First-principles data

[DFT-PBE] Ag5CdSn2 (Pmm2): near-Fermi-level density of states (DOS, window half-width ≈ 0.2 eV) = 0.247 states/eV per atom
[DFT-PBE] AuCu3-type MgPd3: ν (Hill average) = 0.362, longitudinal sound velocity vl (polycrystalline) = 4.475 km s⁻¹, transverse sound velocity vt of the polycrystalline aggregate = 2.079 km s⁻¹, Debye temperature from elastic wave velocities = 278.9 K
[HSE06@PBE] BaFCl (No. 129), fixed PbFCl cell: theoretical E_gap = 6.5 eV
[DFT-PBEsol] LiNbO3-type ZnTiO3 (R3c): density = 5.239 g/cm3, average distance from each atom to its closest neighbor = 1.892 Å, length of lattice vector a = 5.079 Å, c-axis length = 13.73 Å, shortest distance between zinc and a neighbouring atom = 2.010 Å [experiment: a = 5.095, c = 13.718 Å (powder X-ray diffraction); ZnTiO3 (R-3): density = 5.12 g/cm³ (298 K)]
[DFT (r2SCAN)] CrMn2SbO6 (P21/c): maximum site-projected spin moment = 4.530 μB [experiment: ordered moment = 4.8 μB (for Mn, 2 K, neutron powder diffraction)]
[PBE0@PBE] LaYAl2O6 (No. 155), (10-10)-plane biaxial strain: -0.75%: theoretical direct gap Eg,dir = 7.396 eV
[DFT-PBEsol] cubic GeTe: density = 6.493 g/cm3, average distance from each atom to its closest neighbor = 2.947 Å, length of lattice vector a = 5.895 Å, shortest distance between germanium and a neighbouring atom = 2.947 Å [experiment: density = 6.19 g/cm³ (β, cubic), a = 5.996 Å (rock salt)]
[DFT-PBEsol] ordered AlP0.5As0.5 (No. 160): theoretical direct gap Eg,dir = 2.123 eV
[PET-OMat-S (machine-learned potential)] Cd2HgS2Se (Imm2): G_VRH = 16.20 GPa, Young's modulus (Voigt–Reuss–Hill average) = 43.74 GPa
[PET-OMAD-S (machine-learned potential)] SrPbAsI (No. 25): mean atomic volume = 45 Å³ per atom
[DFT (LDA)] Ge8Si7C (No. 8), under uniaxial strain of -2.4% in the [001] direction: length of lattice vector a = 12.63 Å, lattice parameter b = 3.841 Å, c-axis length = 12.89 Å, density = 4.263 g/cm3, average distance from each atom to its closest neighbor = 2.258 Å, shortest bond length from Ge to its first coordination sphere = 2.025 Å
[SevenNet-l3i5 (machine-learned potential)] IrRu2NiGe2 (No. 115): lowest optical-branch frequency at the BZ center (negative for an imaginary mode) = 64.79 cm^-1
[PBE+D3] γ-GaSe (No. 160): mean atomic volume = 25 Å³ per atom [experiment: GaSe (P63/mmc): volume = 24.24 Å³/atom (diffraction)]
[DFT-PBEsol] calcite-type InBO3: low-frequency dielectric constant = 10
[DFT-PBE] TaNb2P3 (No. 187): mean atomic volume = 16 Å³ per atom
[DFT (LDA)] CuSnO2 (Imma), on the lattice of CdSnO2: maximum site-projected spin moment = 0.000 μB
[hybrid DFT (HSE06)] WMoS4, sheet: ionization potential (IP) = 6.3 eV
[DFT-PBE] NiAs-type PtSb (No. 194), (11-20)-plane biaxial strain: -1%: near-Fermi-level density of states (DOS, window half-width ≈ 0.2 eV) = 0.460 states/eV per atom, E(ε) − E(0) = 2.305 meV atom⁻¹, average in-plane stress (σxx + σyy)/2 (tensile > 0) = -1.811 GPa
[DFT-PBEsol] MnWPAs (No. 156) (remark: not the ground state): near-Fermi-level density of states (DOS, window half-width ≈ 0.2 eV) = 0.572 states/eV per atom, average Fermi velocity = 3.465 10⁵ m/s, degree of spin polarisation around EF = 1.69 %, maximum site-projected spin moment = 1.906 μB
[DFT-PBEsol] Fe (No. 139), +1.6% strain along the [100] axis, no transverse cell relaxation: net magnetization = 0.0 Bohr magnetons per atom [experiment: Fe (bct, I4/mmm): saturation moment per atom = 2.2 μB (40 K, 0.8 nm film on MgO(001), Au capped, polarised neutron reflection)]
[DFT-PBEsol] TaMoW2 (No. 47), fixed TaNbW2 cell: near-Fermi-level density of states (DOS, window half-width ≈ 0.2 eV) = 0.411 states/eV per atom, average Fermi velocity = 7.407 10⁵ m/s
[rVV10] ordered W0.75Mo0.25Se2 (No. 44), under uniaxial strain of +3% in the [001] direction: theoretical E_gap = 0.8 eV
[revPBE] AgCu2Al (No. 216): formation enthalpy = -0.1 eV per atom
[DFT (r2SCAN)] Os (No. 194), 5 GPa: length of lattice vector a = 2.729 Å, c-axis length = 4.307 Å, density = 22.74 g/cm3, average distance from each atom to its closest neighbor = 2.668 Å, shortest bond length from Os to its first coordination sphere = 2.668 Å, longest center-to-vertex distance in the Os coordination polyhedron = 2.729 Å [experiment: Os (hexagonal, P63/mmc) at ambient pressure: a = 2.74, c = 4.33 Å, density = 22.57 g/cm³ (298 K)]